DFT results

Compound & Symmetry & Case & experiment & Method & Remark & V/N [Å³/atom] \\
\hline
Sc$_x$Hf$_{1-x}$N (x = 0.5) & Fm$\bar{3}$m, cubic & disordered solid solution & - & r2SCAN & Its Hf was calculated without spin, though such an ion may have a moment. In our three tests the state with spin was the lower, so these values may be a wrong state's & 11.4 \\
TiNi$_x$Cu$_{1-x}$Si (x = 0.75) & Pnma, orthorhombic & disordered solid solution & - & r2SCAN & - & 13.1 \\
CdO & Fm-3m & - & volume = 12.95 Å³/atom (diffraction) & r2SCAN & - & 13.0 \\
GaTe0.114S0.886 & P63/mmc & random alloy & - & r2SCAN+rVV10 & The cell didn't keep the structure that is given, since the atoms of one kind of site moved 0.13 Å together, so its values are those of a distorted form & 22.8 \\
GaSb0.622P0.378 & F-43m & random alloy & - & r2SCAN+rVV10 & - & 25.0 \\
Ta0.5Au0.5 & Im-3m & random alloy & - & r2SCAN & The cell didn't keep the structure that is given, since it was strained by 19%, so its values are those of a distorted form & 17.6 \\
SnBeF$_4$ & P2$_1$/m, monoclinic & - & - & r2SCAN+rVV10 & - & 13.8 \\
Zn$_x$Mg$_{1-x}$GeO$_3$ (x = 0.625) & R$\bar{3}$, rhombohedral & disordered solid solution & - & r2SCAN & - & 9.8 \\
Ga$_x$Fe$_{1-x}$P (x = 0.938) & F$\bar{4}$3m, cubic & disordered solid solution & - & r2SCAN & - & 20.2 \\
sodium tetrahydridogallate & Cmcm, orthorhombic & - & volume = 13.32 Å³/atom (diffraction) & r2SCAN & - & 13.0 \\
V3Si0.25Sn0.75 & Pm-3n & random alloy & - & r2SCAN & - & 14.9 \\
skutterudite Ge$_3$Ir$_2$S$_3$ & - & - & - & r2SCAN & - & 18.1 \\
V$_3$AlO$_9$ & C2/c, monoclinic & - & - & r2SCAN & - & 14.5 \\
Nb$_{1-x}$V$_x$ (x = 0.75) & Im$\bar{3}$m, cubic & disordered solid solution & - & r2SCAN & - & 14.5 \\
IrSr$_2$Ba & Cmcm, orthorhombic & - & - & r2SCAN+rVV10 & - & 37.8 \\
SmMnSi2 & Cmcm & - & - & r2SCAN & - & 17.9 \\
Nb3Se2S2 & P63/m & random alloy & - & r2SCAN & - & 20.7 \\
Bi$_2$Fe$_2$Al$_2$O$_9$ & Pbam, orthorhombic & disordered solid solution & - & r2SCAN+U & - & 12.8 \\
Ge(Se$_{1-x}$S$_x$)$_2$ (x = 0.8905) & I$\bar{4}$2d, tetragonal & disordered solid solution & - & r2SCAN+rVV10 & - & 23.8 \\
Zr$_{2.5}$La$_{2.5}$Si$_4$ & P4$_1$2$_1$2, tetragonal & disordered solid solution & - & r2SCAN & - & 23.0 \\
C$_{18}$H$_{18}$ClFeN & P$\bar{1}$, triclinic & - & - & r2SCAN+rVV10 & - & 8.9 \\
GdTi$_x$Al$_{1-x}$O$_3$ (x = 0.5) & Pnma, orthorhombic & disordered solid solution & - & r2SCAN+U & - & 11.2 \\
manganese disulphide & R$\bar{3}$m, rhombohedral & - & MnS2 (Pa-3): volume = 18.76 Å³/atom (diffraction) & r2SCAN+rVV10 & - & 18.5 \\
Y$_2$NBr$_2$Cl & C2/m, monoclinic & - & - & r2SCAN+rVV10 & - & 23.7 \\